Simulation summary

When Mg5Zn2O7 (C2/m) is calculated with MACE-MPA-0 (machine-learned potential), the shear modulus (Hill average) is 97.17 GPa and the Young's modulus (Hill average) is 241.6 GPa.

We ran PBE0@PBE on a 2D form of BiSbSeTe2 (R3m) (3 layers) and found that its computed smallest direct gap is 0.952 eV.

When AgCl (Fm-3m) is measured, the static permittivity is 12.3 (rock salt (B1), at 1 MHz). When B1 AgCl is calculated with DFT (PBE), the static dielectric constant is 15.3.

We ran DFT (PBEsol) on Si-site Ge (Ge_Si) in NiSi (Pmmn) (1 in 16) and found that its substitution energy is 0.68 eV.

When a sheet of CuNi3I8 (C2/m) (1 layer) is calculated with PBE+D3(BJ), the work function is 5.26 eV.

As measured, GaP (F-43m) has a band gap of 2.3 eV (p-type). When neutral antisite P on the Ga sublattice (P_Ga) in cubic GaP (32-atom cell) is calculated with HSE06@PBE, the computed widest gap near the Fermi level is 0.990 eV and the computed gap between filled and empty levels is 0.461 eV.

We ran MACE-MPA-0 (machine-learned potential) on the (11-20) surface of theta-TaN (10.3 Å film) and found that its surface energy is 2.66 J/m².

We ran HSE06@PBE on a (110) film of Si2N2O (about 14 Å thick, with P for the outermost N) and found that its computed smallest direct gap is 2.959 eV.

When the (11-20) surface of MnTe (P6_3/mmc) (4.0 Å film) is calculated with DFT-LDA, the density of states within about 0.4 eV of the Fermi level is 1.377 states/eV per atom and the largest spin moment on one atom is 2.303 μB.

When a neutral H interstitial in LiHg3 (P63/mmc) (under +1.2% of biaxial strain in the (0001) plane, 24-atom cell, Hg-rich) is calculated with DFT (PBEsol), the formation energy is 1.19 eV.

When Hg-site Ag (Ag_Hg) in HgAlInS2Se2 (C2) (1 in 5) is calculated with r2SCAN meta-GGA (remark: doubtful: it includes the strain energy of another functional's geometry), the substitution energy is 0.98 eV.

When As-site Se (Se_As) in B3BiAsSb (P3m1) (1 in 4) is calculated with DFT (PBEsol), the substitution energy is 1.22 eV.

We ran WC on Ge-site Bi (Bi_Ge) (site 3 of 3) in ordered Ge1.5Si1.5N4 (Pm) (1 in 6) (remark: doubtful: it includes the strain energy of another functional's geometry) and found that its substitution energy is 5.66 eV.

When the (10-11) surface of hcp Y (P63/mmc) (5.4 Å film) is calculated with r2SCAN meta-GGA (remark: doubtful: it includes the strain energy of another functional's geometry), the surface energy is 1.03 J/m².

Experiment gives bulk LaGa2 (P6/mmm) a band gap of 0 eV (a metal, no gap). When the (10-11) surface of LaGa2 (P6/mmm) (5.7 Å film) is calculated with DFT (PBE), the computed band gap is 0.00 eV.

We ran SevenNet-0+D3(BJ) (machine-learned potential) on ordered TiSn0.5Si0.5O4 (I-4m2) and found that its highest zone-centre vibration of the computed cell is 920.9 cm⁻¹.

When Sn2PbGe5Te2Se6 (Cm) is calculated with DFT-LDA (remark: doubtful: it includes the strain energy of another functional's geometry), the formation energy is -0.19 eV per atom.

We ran MEAM (force field) on AlNi (C2/m) and found that its energy of mixing from Al and Ni in the Fm-3m structure is -450.1 meV/atom.

We ran DFT (PBE) on a 2D form of Hf3Se5Te and found that its lattice constant a is 6.588 Å, its mean distance to the nearest neighbour is 2.705 Å, its height between the outermost atoms is 3.410 Å and its mean distance from Se to its 3 nearest neighbours is 2.684 Å.

When ordered Mg0.5Cd0.5S (P3m1) is calculated with DFT (PBE), the volume is 24.6 Å³ per atom.

When Mg3ZnO4 (Pm-3m) is calculated with DFT (PBEsol), the density is 4.444 g/cm³, the mean distance to the nearest neighbour is 2.114 Å, the lattice constant a is 4.228 Å, the mean distance from Zn to its 6 nearest neighbours is 2.114 Å and the mean distance from Mg to its 6 nearest neighbours is 2.114 Å.

When Te-site P (P_Te) (next to 3 Sb) in InSbSTe2 (R3m) (1 in 14) is calculated with r2SCAN+D4 (remark: doubtful: it includes the strain energy of another functional's geometry), the substitution energy is 0.83 eV.

When MgZnSnO4 (Imma) is calculated with SevenNet-l3i5 (machine-learned potential), the formation energy is -1.83 eV per atom.

We ran PBE+D3(BJ) on a neutral S vacancy (site 2 of 3) in NbWS3Se (P3m1) (24-atom cell, from the pure elements) and found that its formation energy is 3.79 eV.

We ran DFT (PBEsol) on the (010) surface of Ti2CoPtSi2 (P2_1/m) (5.6 Å film) and found that its surface energy is 2.70 J/m².

When V substituting for Ti in TiCuAl4 (P4/nmm) (1 in 4) is calculated with DFT (PBE), the substitution energy is 0.42 eV.

When ordered BeSe0.25S0.75 (P-43m) is calculated with HSE06 hybrid DFT (remark: doubtful: it includes the strain energy of another functional's geometry), the energy of mixing from BeSe and BeS in the F-43m structure is 12.84 meV/atom.

Experiment gives NaBiO3 (R-3) a volume of 14.30 Å³/atom (diffraction). When ilmenite NaBiO3 (R-3) is calculated with PW91, the volume is 15.5 Å³ per atom.

When P-site Se (Se_P) in ordered Ta0.5Nb0.5As0.5P0.5 (Pc) (12.5% Se) is calculated with DFT (PBE), the lattice constant a is 4.834 Å, the lattice constant b is 4.827 Å, the lattice constant c is 6.280 Å, the mean distance from the doped site to its 6 nearest neighbours is 2.643 Å and the change in volume per atom is 0.657 %.

When the (10-10) surface of MoNbAs2 (P-3m1) (14.4 Å film) is calculated with DFT (PBE), the surface energy is 1.30 J/m².

When neutral interstitial H (H_i) in YSc5N6 (P-3m1) (36-atom cell) is calculated with DFT-LDA, the largest shift of a host atom is 0.128 Å.

We ran HSE06@PBE on the (110) surface of ordered Si1.5Ge0.5C (C222_1) (13.6 Å film) and found that its ionization potential is 5.03 eV.